DFT results

| Crystal | Space group | System | Method | Remark | Result | experimental value |
|---|---|---|---|---|---|---|
| (001) KNiS2 surface | C2/c | 10.2 Å slab | GGA-PBEsol | - | electronic density of states near the Fermi level (within about 0.2 eV) 0.795 states/eV per atom | - |
| trigonal Se | P3221 | Sb substituting for Se, under +1.6% of biaxial strain in the (0001) plane, 3.7% Sb | LDA | doubtful | net μ_spin per cell 0.000 μ_B; largest on-site spin moment 0.000 μ_B | - |
| WTi3O8 | C222 | - | GGA-PBEsol | - | volume per atom 11.7 A^3/atom | - |
| (110) CoAgCu2 surface | P4/mmm | 5.7 Å slab | GGA-PBE | - | surface energy per unit area 1.29 J/m^2 | - |
| MgBi2O6 | Pmn21 | - | r²SCAN | - | volume per atom 13.2 A^3/atom | - |
| GaBSb2 | R3m | Se substituting for Sb (next to 3 B and 1 Ga), 1 in 14 | GGA-PBEsol | - | electronic density of states near the Fermi level (within about 0.4 eV) 0.160 states/eV per atom | - |
| (110) LuNbO4 surface | I41/amd | 10.1 Å slab | HSE06@PBE | - | conduction band minimum below the vacuum level 2.95 eV | - |
| beta-Ag2Te | P21/c | (001) surface, 15.2 Å film | GGA-PBEsol | - | surface energy per unit area 0.50 J/m^2 | - |
| HfZr3CN3 | Amm2 | - | r²SCAN | - | heat of formation -1.77 eV/atom | - |
| ordered PtPdGe0.5Sn0.5 | Pmmm | In incorporated on the Pd sublattice (InPd), with 25% indium | PBE+SOC | - | electronic density of states near the Fermi level (within about 0.4 eV) 0.391 states/eV per atom | - |
| Sr2PbO4-type Cd2SnO4 | - | - | GGA-PBE | - | a-axis lattice constant 5.632 angstrom; unit cell dimension b 10.10 angstrom; unit cell dimension c 3.233 angstrom; volumetric mass density 7.356 g cm⁻³; average nearest-neighbor distance 2.152 angstrom; shortest interatomic contact 2.078 angstrom | a = 5.546, b = 9.888, c = 3.193 Å (diffraction, on the paper's own axes) |
| ordered W0.5Mo0.5O3 | Pmn21 | freestanding sheet, 2-layer stack | LDA | - | mh* (harmonic average over directions) 1.157 m0 | - |
| Hf2InC MAX phase | P63/mmc | Sn substituting for In, under +1.5% of biaxial strain in the (0001) plane (on the ordered crystal's own axes), 12.5% Sn | PW91 | - | electronic density of states near the Fermi level (within about 0.4 eV) 0.267 states/eV per atom | - |
| Fe3Ge | Pm-3m | (111) surface, 6.2 Å film | LDA | doubtful | electronic density of states near the Fermi level (within about 0.2 eV) 0.662 states/eV per atom; spin polarization P close to the Fermi level -61.35 % | - |
| (11-20) Be2BiI surface | P3m1 | 4.1 Å slab | GGA-PBE | doubtful: it includes the strain energy of another functional's geometry | surface energy per unit area 0.10 J/m^2 | - |
| ordered Sn0.5Ge0.5Se0.25S0.5Te0.25 | Pm | - | B3PW91 | doubtful: it includes the strain energy of another functional's geometry | energy of mixing ΔE_mix (reference states: Sn2Ge2Se3Te and Sn2Ge2S3Te, both in space group Pm) 10.06 meV per atom | - |
| CdInAlO4 | R3m | - | GGA-PBE | - | a-axis lattice constant 3.362 angstrom; unit cell dimension c 27.27 angstrom | - |
| Zr2Ti2VN5 | Imm2 | - | r²SCAN | - | electronic density of states near the Fermi level (within about 0.4 eV) 0.420 states/eV per atom; spin polarization P close to the Fermi level 9.67 %; largest on-site spin moment 1.403 μ_B | - |
| (001) orthorhombic BaI2 surface | Pnma | 10.6 Å slab | r²SCAN | - | IP 6.92 eV | - |
| Ge2Hf3SiN8 | Pm | - | PET-MAD-S 1.6+D3(BJ) (machine-learned potential) | - | heat of formation -1.07 eV/atom | - |
| In2Ga4AsSb5 | Pm | neutral Ga vacancy (VGa) (site 3 of 4), 24-atom supercell | LDA | - | electronic density of states near the Fermi level (within about 0.4 eV) 0.196 states/eV per atom | - |
| ordered In0.5Ga0.5S | P-6m2 | neutral Ga on the In site (GaIn), 32-atom supercell | HSE06@PBE | doubtful | theoretical maximum gap around the Fermi energy 1.827 eV | - |
| ZrWC | P3m1 | (11-20) surface, 7.9 Å film | GGA-PBE | - | surface energy per unit area 2.59 J/m^2 | - |
| S-phase MgCuAl2 | - | - | LDA | - | electronic density of states near the Fermi level (within about 0.2 eV) 0.282 states/eV per atom | - |
| ordered Mg0.5Cd0.5ClBr | Cm | freestanding sheet, 3-layer stack | PBE+D3(BJ) | doubtful | IP 7.20 eV | - |
| (100) Ge2SiC surface | Pmn21 | 4.6 Å slab | GGA-PBEsol | - | surface energy per unit area 1.43 J/m^2 | - |
| ZrSSe | P-3m1 | - | revPBE | doubtful | electronic density of states near the Fermi level (within about 0.2 eV) 0.242 states/eV per atom | - |
| ordered ZrSnS2.5Se1.5 | Pm | freestanding sheet, 1 layer thick | PBE+D3(BJ) | - | energy of cleavage 0.38 J/m^2 | - |
| rock-salt HfN | Fm-3m | (001) surface, 15.9 Å film | GGA-PBE | - | WF 2.25 eV | HfN (Fm-3m): work function 3.7 eV |
| ordered ZnSe0.5Te0.5 | P2 | I incorporated on the Te sublattice (ITe) (site 1 of 2), substitution level 1/6 | PET-MAD-S 1.6 (machine-learned potential) | - | substitution energy 0.19 eV | - |
| CdZn5O6 | P3m1 | Y substituting for Zn (site 2 of 5), 1 in 15 | GGA-PBEsol | doubtful: it includes the strain energy of another functional's geometry | substitution energy -4.03 eV | - |
| ordered Hg0.4Zn0.6S | Cm | neutral S vacancy (VS) (site 3 of 5), 30-atom supercell | r²SCAN | - | mean outward NN displacement Δr around the defect -0.181 angstrom; maximum change in position of a host atom 0.710 angstrom | - |